| compound | symmetry | system | theory | result | experiment |
|---|---|---|---|---|---|
| Na2ZrGe2SO6 | P1 | far pair | HSE06 | calculated largest spacing between adjacent energy levels near the Fermi level 4.724 eV; calculated E_LUMO − E_HOMO 4.724 eV | - |
| tetragonal ScNiC2 | P4/nmm | (100)-oriented surface, d_slab = 8.3 Å | HSE06 | calculated band gap 0.00 eV | - |
| Sc2TiB6 | P6/mmm | (10-10) surface, 4.6 Å film | PBEsol+DMFT | max. long-lived d moment (PM state) 0.096 μB; largest instantaneous d-shell magnetic moment 1.506 μB; quasiparticle mass renormalization 1.038 | - |
| CuAlTe2 | I-42d | - | vdW-DF-cx | calculated band gap 1.19 eV | band gap 2.06 eV |
| U4ReOsAl6 | P-3m1 | - | r2SCAN | calculated band gap 0.00 eV | - |
| RuSeTe | P21/c | (001) surface, 12.3 Å film | MGGAC | E_vac − E_CBM 4.07 eV | - |
| TaW4Mo5 | P4/mmm | - | PBEsol | shear modulus (VRH average) 136.7 GPa; VRH Young's modulus 354.6 GPa; elastic modulus C11 506.7 GPa; elastic modulus C12 187.4 GPa; elastic modulus C13 180.7 GPa; elastic modulus C33 504.2 GPa | - |
| Th2S2SeH2 | - | Te substituting for Se in a sheet, 1 in 4 | rMS-RPBEl | E_vac − E_CBM 4.13 eV | - |
| rhombohedral Hf4C3 | R-3m | (10-11)-oriented surface, d_slab = 5.6 Å | PBEsol | surface formation energy 3.38 J/m2 | - |
| monoclinic LuYO4 | Cm | (010)-oriented surface, d_slab = 7.3 Å | PBEsol | calculated minimum vertical band gap 2.707 eV | - |
| CeCo4B4-type YRh4B4 | - | - | rSCAN | mean density of states in a window of roughly ±0.4 eV centred on E_F 0.394 states/eV per atom | - |
| orthorhombic Ca5Cu2Cd | Fmmm | Al-for-Cd substitution (Al_Cd), on 1 of 4 sublattice sites | r2SCAN-L | mean density of states in a window of roughly ±0.4 eV centred on E_F 0.693 states/eV per atom | - |
| tetragonal Rh2PdSb | I4/mmm | neutral vacancy on the Sb sublattice (V_Sb), simulation box of 32 atoms | r2SCAN | mean density of states in a window of roughly ±0.4 eV centred on E_F 1.056 states/eV per atom | - |
| Chevrel-phase Mo3S4 | - | Br-for-S substitution (Br_S) (3-fold site), on 1 of 16 sublattice sites | r2SCAN+D3(BJ) | ΔE_sub -0.24 eV | - |
| tetragonal MgPd9Cu2 | P4/mmm | Zn-for-Cu substitution (Zn_Cu), on 1 of 8 sublattice sites | PBEsol | ΔE_sub -1.00 eV | - |
| Sr2RuH6 | Fm-3m | (110) surface, 10.6 Å film | r2SCAN | calculated band gap 2.25 eV | - |
| tetragonal NiCu | I4_1/amd | (001)-oriented surface, d_slab = 15.7 Å | AM05 | mean density of states in a window of roughly ±0.2 eV centred on E_F 1.401 states/eV per atom; spin polarization near E_F -50.03 %; largest local magnetic moment (spin contribution) 0.415 μB | - |
| chalcopyrite MgGeP2 | - | Sn-for-P substitution (Sn_P), on 1 of 16 sublattice sites | HSE06 | calculated largest spacing between adjacent energy levels near the Fermi level 0.878 eV; calculated E_LUMO − E_HOMO 0.878 eV; total magnetic moment per cell 1 μB; largest local magnetic moment (spin contribution) 0.323 μB | undoped MgGeP2 (sphalerite, F-43m): band gap 2.0 eV |
| rhombohedral Ag3Cu4 | R3 | neutral vacancy on the Cu sublattice (V_Cu) (site 2 of 2), simulation box of 28 atoms | r2SCAN | mean density of states in a window of roughly ±0.4 eV centred on E_F 0.277 states/eV per atom | - |
| tetragonal TiW4 | I4/m | (110)-oriented surface, d_slab = 10.0 Å | HSE06 | mean density of states in a window of roughly ±0.2 eV centred on E_F 0.663 states/eV per atom | - |
| Y3Pd4Ga4 | C2/m | - | HISS | mean density of states in a window of roughly ±0.4 eV centred on E_F 0.411 states/eV per atom | - |
| 2H-BaNiO3 | P63/mmc | Mo substituting for Ni, 12.5% Mo | r2SCAN | total magnetic moment per cell 2 μB; largest local magnetic moment (spin contribution) 0.765 μB | - |
| tetragonal PtPd6Ag | P4/mmm | Fe-for-Pt substitution (Fe_Pt), on 1 of 4 sublattice sites | PET-OMat-S (machine-learned potential) | ΔE_sub -0.52 eV | - |
| tetragonal Na2CrO4 | I-42m | (100)-oriented surface, d_slab = 13.8 Å | r2SCAN | surface formation energy 0.31 J/m2 | - |